Simulation summary

When CoNiSi2 [P4/mmm] is calculated with GGA-PBEsol, the softest optical mode frequency at q = 0 (negative if unstable) is 119.8 cm-1.
When Ge5Se2Te3 [R-3m] is calculated with LDA, the calculated direct band gap is 0.266 eV.
When NiCu2Zn [P4/mmm, No. 123] (+3% uniaxial strain along [001]) is calculated with r²SCAN, the electronic density of states near the Fermi level (within about 0.2 eV) is 0.280 states/eV per atom, the strain energy Es is 4.133 meV/atom and the uniaxial normal stress (compression negative) is 3.662 GPa.
We ran PBE+SOC on NiIrZnSi [F-43m] (at 6 GPa) and found that its DOS(EF) is 0.524 states/eV per atom and its average Fermi velocity is 5.845 10⁵ m/s.
When YScAl4N6 [Cm] (+1.5% biaxial strain in the (001) plane) is calculated with r²SCAN, the lattice parameter a is 15.91 Å, the cell length b is 3.059 Å, the c is 5.310 Å, the density is 4.452 g/cm^3, the average nearest-neighbor distance is 2.066 Å and the shortest Sc–neighbor distance in the first coordination shell is 2.143 Å.
We ran PBE+D3(BJ) on InTaS2Se2 [Pm, No. 6] and found that its enthalpy of formation is -0.7 eV per atom.
We ran r²SCAN on ordered Mg0.5Zn0.5O [R3m, No. 160] (+1.2% biaxial strain in the (0001) plane) and found that its electron effective mass m* is 0.27 m_e.
We ran PBE+rVV10L on WP [P-6m2, No. 187] and found that its DOS(EF) is 0.382 states/eV per atom and its average Fermi velocity is 6.800 10⁵ m/s.
When ZrS2 [P6_3mc, No. 186] is calculated with PBE+D3(BJ), the VRH shear modulus G is 23.15 GPa, the Young's modulus (Voigt–Reuss–Hill average) is 57.96 GPa, the elastic stiffness constant C11 is 134.9 GPa, the elastic stiffness constant C12 is 28.04 GPa and the elastic stiffness constant C13 is 10.68 GPa.
When InAl2P3 [P3m1, No. 156] (at 8 GPa) is calculated with GGA-PBEsol, the directional harmonic mean hole mass ⟨1/mh*⟩⁻¹ is 0.319 m_e.
When Mg10AlAs [Amm2, No. 38] (-1.2% uniaxial strain along [010]) is calculated with MACE-MPA-0 (machine-learned potential), the V/N is 22 Å3/atom.
We ran GGA-PBE on Hf2ZrMoO8 [P2] and found that its magnetization M is 0.2 μB per atom.
We ran rigid-ion Morse (force field) on cubic BaSnO3 (started as Pmmm) and found that its V/N is 14 Å3/atom. In the lab, it shows a volume of 13.87 Å³/atom (diffraction).
When a sheet of MoReSe4 (+1.6% uniaxial strain in its plane, at right angles to a shortest lattice vector) is calculated with LDA, the vacuum work function is 4.7 eV.
When VNbCN [P3m1] is calculated with PET-OMat-S (machine-learned potential), the V/N is 10 Å3/atom.
We ran WC on Sr2TiN2Cl2 [I4/mmm] (remark: doubtful: the gap is so narrow that the bands may be crossed or inverted) and found that its calculated energy band gap is 0.1 eV.
When ordered LaSb0.25P0.75 [Pm-3m, No. 221] is calculated with GGA-PBE (remark: without LO-TO splitting), the highest optical phonon frequency at Γ is 184 cm-1.
When Zn6SeS2Te3 [P31m, No. 157] (-1.6% biaxial strain in the (0001) plane) is calculated with GGA-PBEsol, the softest optical mode frequency at q = 0 (negative if unstable) is 46.36 cm-1.
We ran GGA-PBEsol on B2 HfCo (remark: not the ground state) and found that its lattice parameter a is 3.111 Å, its density is 13.10 g/cm^3, its average nearest-neighbor distance is 2.694 Å, its shortest Co–neighbor distance in the first coordination shell is 2.694 Å and its largest Co–ligand distance in the first coordination shell is 2.694 Å. Measurements on it find a = 3.165 Å (primitive cubic, powder, mechanically alloyed).
When Fe2CoNi [P4/mmm, No. 123] is calculated with PET-OMat-S (machine-learned potential) (remark: doubtful: the cell is unstable against strain in DFT), the elastic stiffness constant C11 is 165.2 GPa, the elastic stiffness constant C12 is 188.8 GPa, the elastic stiffness constant C13 is 135.1 GPa, the elastic stiffness constant C33 is 230.0 GPa and the elastic stiffness constant C44 is 98.41 GPa.
When SrAl2NbO6 [P4/mmm, No. 123] is calculated with MACE-MPA-0 (machine-learned potential), the VRH shear modulus G is 123.8 GPa, the Young's modulus (Voigt–Reuss–Hill average) is 304.1 GPa, the elastic stiffness constant C11 is 336.6 GPa, the elastic stiffness constant C12 is 122.5 GPa, the elastic stiffness constant C13 is 105.3 GPa and the elastic stiffness constant C33 is 336.4 GPa.
When CoNi4Al5 [P4/mmm] (+0.5% uniaxial strain along [100]) is calculated with r²SCAN, the electronic density of states near the Fermi level (within about 0.2 eV) is 0.447 states/eV per atom.
When PbTiBr6 [P312, No. 149] is calculated with rev-vdW-DF2, the V/N is 33 Å3/atom.
We ran GGA-PBE on TiW2NbO8 [Pmmm, No. 47] and found that its V/N is 11 Å3/atom.